Calculated properties

| Compound | Symmetry | System | Method | Remark | Result | measured |
|---|---|---|---|---|---|---|
| HBr/W(110) adsorption system | - | - | optB88-vdW//rev-vdW-DF2 | the same calculation in rev-vdW-DF2 missed its lab check on binding energies | harmonic Gibbs free energy of adsorption at 10 Pa and 200 °C 0.57 eV; harmonic Gibbs free energy of adsorption at 10 Pa and 300 °C 0.78 eV; harmonic Gibbs free energy of adsorption at 10 Pa and 400 °C 0.98 eV | - |
| gaseous InMe2(hfac) | - | name: (hexafluoroacetylacetonato)dimethylindium | r2SCAN-D4//ωB97X-D3(BJ) | not checked against measurements | vertical ionization potential 8.95 eV; adiabatic ionization energy (AIE) 8.58 eV; electron affinity (vertical) 1.11 eV; EA_ad 1.81 eV; anion VDE 2.27 eV | - |
| surface reaction CO₂_ads → CO_ads + O_ads on Ru(101̄5) with 8.9 × 10¹⁴ cm⁻² of preadsorbed O | - | lateral cell area: 1.35 nm² | RPBE//rev-vdW-DF2 | the barrier may be too high, as the path starts above the reactants' lowest state; the layer rearranges into a higher form than its reference, and a lower one may exist; the search may have missed a lower arrangement of the layer; it binds differently on the clean surface | transition-state energy relative to that on the clean surface, both referenced to the gas phase 1.17 eV | - |
| cleavage of the Si–Si bond in the Si cluster model SiF₃-SiH₃ by aqueous OH⁻ | - | extra explicit waters: 3, etchant: 1 M, mechanism: associative | DLPNO-CCSD(T)/CBS//B3LYP-D4 plus ωB97M-V/SMD solvation | this method missed its lab check | Δ‡G at 25 °C (greatest increase from the reactants or any preceding local minimum) 76.0 kJ/mol; common logarithm of the transition-state theory (TST) rate per bond per second in 1 molar etchant at 25 °C -0.5 | - |
| Al2 Pt1 | Fm3̄m | - | r2SCAN+rVV10 on rescaled r2SCAN geometries | - | ΔHf -0.95 eV atom⁻¹ | formation enthalpy = -252 kJ/mol (quoted from the de Boer and Pretorius compilations) |
| O-site vacancy in 1:2 In:Ga amorphous oxide (cation atomic ratio) | - | - | r²SCAN | a learned potential made the glass; not checked against measurements; the RPA puts such levels lower in energy; some of its traps are shallow in r2SCAN, and may ionise in a larger cell | standard deviation among sites of the thermodynamic charge transition level (+2/0) 0.48 eV; spread (1σ) of the +2/0 defect transition level over sites, once any downhill hop has occurred in each charge state 0.40 eV; σ of ε(+2/0) over sites, both charges on the same site 0.40 eV | - |
| a-InGaZnO₄ model prepared by cooling at 270 K/ps | - | O atom (bonded to 1 In, 1 Ga and 2 Zn; 3.51 Å from the defect) at an O vacancy (charge 0; the missing O was bonded to 2 In and 2 Zn; nearest metals Zn at 1.7 Å, In at 1.9 Å, In at 2.1 Å, Zn at 2.6 Å and Zn at 3.2 Å) | r²SCAN | such values missed their lab check; a learned potential made the glass | ¹⁷O quadrupolar coupling constant C_Q 2.73 MHz; electric field gradient asymmetry parameter 0.22 | - |
| 4H-SiC | - | Ti on the C site, Wyckoff 2b site, 4-fold coordinated by Si, mean neighbour distance 1.88 Å | r2SCAN with HSE06 band edges | less sure for a partly filled d or f shell; a charge may not be stable; the host's gap may be too narrow; this method missed its lab check | E(0/1-) - E_VBM 3.05 eV; E_CBM - E(0/1-) 0.08 eV | SiC (4H, P63mc): defect level below the conduction band = 0.16 eV (for Ti, acceptor, cubic site) |
| an O vacancy in amorphous Ga-Zn oxide (Ga:Zn = 1:2) | - | 156-atom sample no. 1 | HSE06 + transition-state theory with r2SCAN prefactors | a learned potential made the glass; not checked against measurements | log D (base 10, D in cm²/s) at 100 °C with EF pinned at the CBM and trapping in the 0 charge state -23.7; log D (base 10, D in cm²/s) at 200 °C with EF pinned at the CBM and trapping in the 0 charge state -18.8; log D (base 10, D in cm²/s) at 300 °C with EF pinned at the CBM and trapping in the 0 charge state -15.6; log D (base 10, D in cm²/s) at 400 °C with EF pinned at the CBM and trapping in the 0 charge state -13.4 | - |
| H at an interstitial site in amorphous In-Zn oxide (In:Zn = 2:1 at. ratio) | - | structure 1, 168 atoms per cell | DD-PBE0 + transition-state theory with r2SCAN prefactors | a learned potential made the glass; the activation energy is too high, to judge by measurements | log10 of the defect diffusivity in cm²/s, charge +1, 100 °C -17.9; log10 of the defect diffusivity in cm²/s, charge +1, 200 °C -14.2; log10 of the defect diffusivity in cm²/s, charge +1, 300 °C -11.8; log10 of the defect diffusivity in cm²/s, charge +1, 400 °C -10.2 | - |
| a-InGaZnO (In:Ga:Zn = 2:1:1) | - | Ga atom (bonded to 4 O at 1.82 to 1.87 Å), quenched structure 4, no defects | r²SCAN | such values missed their lab check; a learned potential made the glass | ⁷¹Ga quadrupole coupling constant (C_Q) 9.6 MHz; electric field gradient asymmetry parameter 0.35 | - |
| InP (110) surface, bare before adsorption, with 10.9 × 10¹⁴ H atoms/cm² adsorbed | - | A = 1.47 nm² per surface cell | HSE06//r2SCAN+rVV10 | a rebuilt layer, which a real surface needn't reach; r2SCAN+rVV10 missed its lab check on level shifts | E_HOMO of the slab's top half (vs. vacuum level) -6.10 eV; lowest unoccupied state in the upper half of the slab, referenced to the vacuum level -3.32 eV | - |